We ran DFT (r2SCAN) on Ba4Ti3GeO12 in R3m and found that its largest coupling of a longitudinal thickness vibration is 37.5 %, its largest longitudinal piezoelectric strain coefficient is 120.1 pC/N, its largest longitudinal piezoelectric stress coefficient is 8.56 C/m², its largest transverse coefficient e31,f of a clamped film is 11.58 C/m², its largest longitudinal piezoelectric voltage coefficient is 65.8 mV m/N and its largest harvesting figure e31,f²/ε is 81.3 GPa. When Ba(IO3)(NO3) in No. 8 is calculated with r2SCAN+rVV10, the density is 4.20 g/cm³ and the cohesive energy is 3.98 eV/atom. When Ba8CdTe3O18 in No. 14 is calculated with DFT (r2SCAN), the volume is 16 Å³ per atom. When Ra2BaI3F3 in No. 67 is calculated with DFT (r2SCAN), the formation energy is -3.2 eV per atom. We ran hybrid DFT (HSE06) on RbLi2LaF6 in No. 123 and found that its calculated least direct gap is 8.05 eV. When KInSiTe4 in No. 82 is calculated with DFT (r2SCAN), the formation energy is -0.5 eV per atom. When LaBi in Fm-3m is calculated with DFT-PBEsol, the product of λ and the phonons' mean square energy is 12 meV² and the logarithmic mean energy of the phonons that couple is 10.5 meV. When cubic perovskite strontium germanate is calculated with DFT (r2SCAN), the holes' distance to the next band at their edge is 0.00 eV, the holes' least distance to the next band, among the states near their edge is 0.00 eV, the distance from the electrons' edge to the other spin's is 0.00 eV and the distance from the holes' edge to the other spin's is 0.00 eV. When NiMnIn2O6 in No. 146 is calculated with r2SCAN+U, the holes' least distance to the next band, among the states near their edge is 0.00 eV, the hole mass in the lightest direction is 2.31 mₑ, the hole mass in the heaviest direction is 2.58 mₑ and the holes' distance to the next band at their edge is 0.29 eV. When hafnium diselenide (HfSe2) in No. 166 is calculated with HSE06+D3, the net magnetic moment is 0.0 μB per atom. When NaGa4 in No. 139 is calculated with DFT (r2SCAN), the net magnetic moment is 0.0 μB per atom. We ran DFT (r2SCAN) on YBiV2O8 in I-4 and found that its hydrostatic piezoelectric coefficient is 0.0 pC/N, its largest piezoelectric shear coefficient is 15.4 pC/N and its largest coupling of a shear thickness vibration is 1.4 %. We ran DFT (r2SCAN) on RbSeO2F in Cc and found that its calculated band gap is 3.1 eV. When CaPbTe2 in P4/mmm is calculated with hybrid DFT (HSE06), the calculated band gap is 1.4 eV. When Cs2CuHCl6 in No. 139 is calculated with r2SCANh, the calculated least direct gap is 1.74 eV and the density is 3.28 g/cm³. When Mn4CrO5(OH)5 in No. 8 is calculated with r2SCAN+rVV10, the volume is 9 Å³ per atom. When antiperovskite Mn3SnN is calculated with DFT (r2SCAN), the spin polarisation of the current is 0.0 %, the lowest plasma frequency of any direction is 2.74 eV, the highest plasma frequency of any direction is 2.74 eV, the resistivity times mean free path is 26.0 10⁻¹⁶ Ω m², the resistivity times mean free path, along the best axis is 26.0 10⁻¹⁶ Ω m² and the resistivity times mean free path, along the worst axis is 26.0 10⁻¹⁶ Ω m². We ran rev-vdW-DF2 on Tl2Sn3Se3Cl2 in No. 44 and found that its calculated least direct gap is 0.52 eV. We ran r2SCAN+rVV10 on rubidium auride (RbAu) in No. 194 and found that its volume is 36 Å³ per atom. Measurements on RbAu (Pm-3m) find a volume of 34.64 Å³/atom (diffraction). When Li4BeAl3 in No. 115 is calculated with DFT (r2SCAN), the volume is 14 Å³ per atom. We ran hybrid DFT (HSE06) on Na3LuTiO5 in No. 12 and found that its electronic permittivity is 3.48, its lowest optical vibration at Γ is 84 cm⁻¹ and its highest vibration at Γ, with the longitudinal shift is 672 cm⁻¹. We ran a learned potential, harmonic, on a structure that the potential relaxed and DFT didn't on SrMo2N2 in No. 166 (element: Mo) and found that its lowest optical phonon at Γ (negative if imaginary) by a learned potential is 63 cm⁻¹, its highest phonon at Γ without the LO shift by a learned potential is 574 cm⁻¹, its lowest phonon among the waves that double the cell (negative if imaginary) by a learned potential is 24 cm⁻¹, its most imaginary phonon (negative, or 0 if there is none) by a learned potential is 0 cm⁻¹, its top of the phonon spectrum by a learned potential is 574 cm⁻¹ and its mean phonon frequency by a learned potential is 290 cm⁻¹. We ran DFT (r2SCAN) on Ca5Al5Si3H2 in No. 160 and found that its formation energy is -0.4 eV per atom. We ran DFT (r2SCAN) on Sr2Pt in No. 166 and found that its net magnetic moment is 0.0 μB per atom.